| Compound | Symmetry | System | observed | Method | Remark | Result |
|---|---|---|---|---|---|---|
| trigonal ZnCd$_2$SnO$_5$ | P3m1 | - | - | rev-vdW-DF2 | - | volume 13.0 Å³ per atom |
| Pb3ZrTi2O9 | Pm | +1.6% biaxial strain in the (010) plane, other dimensions held | - | PBE+U | doubtful | hole mass (harmonic mean over directions) 0.657 m_e |
| monoclinic NaCoAs$_3$O$_9$ | Cc | - | - | PBE+U | - | formation energy -1.67 eV per atom |
| trigonal RhNi$_2$Ag | P3m1 | - | - | DFT-PBEsol | - | density of states within about 0.2 eV of the Fermi level 1.509 states/eV per atom; mean Fermi velocity 2.126 10⁵ m/s; spin polarisation near the Fermi level -66.15 %; largest spin moment on one atom 0.840 μB |
| rhombohedral Hf$_2$Ta$_3$V$_2$C$_7$ | R3m | ε$_{biax}$ = +2.4% in the (0001) plane | - | DFT-PBEsol | - | volume 11.0 Å³ per atom |
| orthorhombic CuGaCl$_4$ | Cmmm | at a pressure of 4 GPa | - | DFT-PBEsol | - | lattice constant a 7.740 Å; lattice constant b 8.279 Å; lattice constant c 3.509 Å; density 4.063 g/cm³; mean distance to the nearest neighbour 2.345 Å; shortest distance from Cu to its first shell of neighbours 2.351 Å |
| MnP-type nickel monosilicide | Pnma | under uniaxial strain of -1.2% in the [001] direction | unstrained NiSi (Pnma): volume 12.10 Å³/atom (diffraction) | CHGNet 0.3.0 (machine-learned potential) | - | volume 12.1 Å³ per atom |
| orthorhombic strontium hafnium oxide | Imma | ε$_{biax}$ = +3% in the (001) plane | unstrained SrHfO3 (cubic perovskite, Pm-3m): band gap 6.1 eV | DFT-PBE | - | calculated band gap 3.81 eV |
| tungsten(IV) sulfide | - | isolated sheet | - | DFT-r2SCAN | - | electron affinity 4.03 eV |
| hexagonal Ru$_4$GeSi | P$\bar{6}$m2 | - | - | DFT-PBEsol | - | net magnetic moment 0.19 μB per atom |
| HfZrSiGeTe8 | - | sheet | - | DFT-PBE | - | electron affinity 3.97 eV |
| monoclinic Co$_2$PtNiSi$_4$ | Pm | under uniaxial strain of -2.4% in the [010] direction | - | DFT-PBEsol | - | calculated band gap 0.00 eV |
| hexagonal diamond elemental silicon | - | ε$_{biax}$ = +1.2% in the (0001) plane | - | DFT (LDA) | - | energy relative to the unstrained cell 4.019 meV/atom; mean in-plane stress, positive in tension 2.675 GPa |
| monoclinic SiGe | Cm | under uniaxial strain of +3% in the [100] direction | - | HSE06@PBE | doubtful: the step to a band edge, which was taken from another method's bands, may not hold here | calculated smallest direct gap 0.733 eV |
| rhombohedral PtNi$_3$Si$_4$ | R3 | - | - | DFT-PBEsol | - | formation energy -0.46 eV per atom |
| orthorhombic AgAu$_2$ | Cmcm | - | - | DFT-PBE | - | formation energy -0.05 eV per atom |
| hexagonal cupric telluride | P6$_3$/mmc | - | - | PBE+D3(BJ) | - | density of states within about 0.4 eV of the Fermi level 0.327 states/eV per atom |
| orthorhombic InB$_5$P$_6$ | Amm2 | - | - | GFN1-xTB (tight binding) | - | volume 17.6 Å³ per atom |
| tetragonal PbNaO$_2$ | P4/mmm | - | - | DFT (LDA) | doubtful: it includes the strain energy of another functional's geometry | formation energy -1.40 eV per atom |
| cubic holmium monoarsenide | Fm$\bar{3}$m | ε$_{biax}$ = +1.5% in the (110) plane | - | DFT-PBE | not the ground state | net magnetic moment 1.92 μB per atom |
| monoclinic SnMgSiGeN$_4$ | Cm | - | - | DFT-r2SCAN | - | mean electron effective mass 0.60 electron masses |
| Ba2OCl2 | Ibam | - | - | DFT (LDA) | - | volume 26.7 Å³ per atom |
| hexagonal Ge$_3$Si | P$\bar{6}$m2 | under uniaxial strain of -2% in the [0001] direction | - | GFN1-xTB (tight binding) | - | volume 23.5 Å³ per atom |
| tetragonal Fe$_2$Pt$_3$Ni$_3$ | P4mm | - | - | DFT-PBEsol | - | formation energy -0.12 eV per atom |
| rhombohedral FePdSi$_4$ | R$\bar{3}$m | ε$_{biax}$ = -2.25% in the (0001) plane | - | DFT-PBEsol | - | density of states within about 0.2 eV of the Fermi level 0.328 states/eV per atom; energy relative to the unstrained cell 10.62 meV/atom; mean in-plane stress, positive in tension -6.199 GPa |
| rhombohedral RuCoSi$_4$ | R$\bar{3}$m | at a pressure of 1.5 GPa | - | DFT-r2SCAN | - | lattice constant a 3.706 Å; lattice constant c 20.51 Å; density 5.560 g/cm³; mean distance to the nearest neighbour 2.298 Å; shortest distance from Ru to its first shell of neighbours 2.441 Å; longest distance from Ru to its first shell of neighbours 2.551 Å |
| trigonal ScAlN$_2$ | P3m1 | at a pressure of 10 GPa | - | DFT-PBEsol | doubtful | static dielectric constant 50.5 |
| YCuAl | P-62m | - | - | DFT-PBE | - | density of states within about 0.2 eV of the Fermi level 0.530 states/eV per atom |
| monoclinic AlGaSbAs | Cm | - | - | PET-OMat-S (machine-learned potential) | without LO-TO splitting | highest zone-center phonon frequency 344 cm⁻¹ |
| Sn2HfRuO6 | P4/mmm | at 8 GPa | - | DFT-PBEsol | - | change in volume -3.819 % |
| CsK2 | P63/mmc | - | - | DFT-PBEsol | - | volume 70.5 Å³ per atom |
| tetragonal NaMnVF$_6$ | P4$_2$nm | - | - | LAK | - | largest spin moment on one atom 4.602 μB |